Computed values

1. LiCrO2 (space group Cmcm): DFT (r2SCAN) heat of formation -2.38 eV/atom
2. Ta2NbTiS8 (space group Pmm2): DFT-LDA (remark: doubtful: it includes the strain energy of another functional's geometry) heat of formation -1.21 eV/atom
3. MgCdSnSeS2 (space group Cm): DFT-LDA (remark: doubtful: it includes the strain energy of another functional's geometry) mixing enthalpy with respect to P3m1 MgCdSnS3 and P3m1 MgCdSnSe3 5.897 meV/atom
4. rhombohedral Ba3Zn3AsP2H3 (space group R3, #146): DFT (PBEsol) static dielectric constant κ 17.1
5. tetragonal MoRuRhSi (space group I4/mmm, #139): MS-PBEl heat of formation -0.48 eV/atom
6. monoclinic RbKNa2MgZn3P4 (space group Cm, #8): DFT (PBEsol) average volume per atom 22.0 Å³ per atom
7. rhombohedral Sn6Si3Ge (space group R3m, #160), ε_[11-20] = +0.5%, uniaxial: DFT (PBEsol) lowest optical phonon frequency at Γ (imaginary shown as negative) 29.31 cm-1
8. CuSc3N2S2 (space group P-4m2): DFT (r2SCAN) (remark: without LO-TO splitting) maximum zone-center phonon frequency (no LO-TO splitting) 536 cm-1
9. 3C-aluminium nitride, -1.5% strain along [111], no Poisson relaxation: sX-LDA calculated bandgap energy 4.25 eV [expt.: unstrained AlN (zincblende, F-43m): band gap 5.34 eV]
10. tetragonal MgV2Rh3 (space group P4/mmm, #123): DFT (PBEsol) transverse wave speed cT in a polycrystalline solid 2.996 km s⁻¹, Debye characteristic temperature from elastic data 416.1 K
11. tetragonal ScYPt2 (space group P4/mmm, #123): OFR2 average volume per atom 19.0 Å³ per atom
12. trigonal InSnSb (space group P3m1, #156), +1.5% strain along [0001], no Poisson relaxation: DFT-LDA calculated bandgap energy 0.00 eV
13. monoclinic Cs2SnGeF2Br4 (space group Pm, #6): WC heat of formation -1.69 eV/atom
14. AlInN2 (space group P-4m2), +3% uniaxial strain along [100]: PBEsol+D4 elastic strain energy 7.184 meV/atom, applied uniaxial stress (σ > 0 for tension) 6.011 GPa
15. tetragonal V2In (space group I4/mmm, #139), (001)-plane biaxial strain: -3%: DFT (r2SCAN) unit-cell parameter a 3.089 Å, cell length c 9.653 Å, ρ_calc 7.812 g/cm3, mean NN distance 2.584 Å, minimum distance from In to its nearest neighbors 2.876 Å, maximum first-shell In–neighbour separation r_max 3.089 Å
16. MoCu2 (space group P6/mmm): DFT (PBEsol) ρ0λ within the basal plane 9.284 10⁻¹⁶ Ω m², product of resistivity and electron mean free path along the c direction 6.098 10⁻¹⁶ Ω m², VRH Poisson's ratio 0.312, polycrystalline P-wave velocity 5.839 km s⁻¹, transverse wave speed cT in a polycrystalline solid 3.053 km s⁻¹, Debye characteristic temperature from elastic data 437.0 K
17. rhombohedral CsCl3 (space group R-3m, #166): hybrid DFT (HSE06) (remark: doubtful: two programs disagree under PBEsol) cell length c 21.25 Å
18. cubic SrPdF6 (space group Fm-3m, #225): DFT (r2SCAN) (remark: doubtful) effective mass of electrons 1.73 m_e
19. ZrHf3CN3 (space group Amm2): DFT-LDA N(E) within ~0.2 eV of EF 0.266 states/eV per atom
20. orthorhombic Be4ZrTi (space group Immm, #71), (001)-plane biaxial strain: +1%: AM05 N(E) within ~0.2 eV of EF 0.581 states/eV per atom
21. orthorhombic AgAlSTe (space group I2_12_12_1, #24): DFT (PBEsol) directionally averaged hole effective mass (harmonic mean) 0.472 m_e
22. BaBiO2Cl (space group Cmcm): MVS calculated bandgap energy 4.06 eV [expt.: band gap 3.71 eV (powder, UV-vis diffuse reflectance)]
23. double perovskite La2FeCoO6 (space group R-3, #148): DFT (PBEsol) average volume per atom 11.2 Å³ per atom
24. monoclinic In4SeS3 (space group Cm, #8): HSE06+D3(BJ) (remark: without LO-TO splitting) maximum zone-center phonon frequency (no LO-TO splitting) 322 cm-1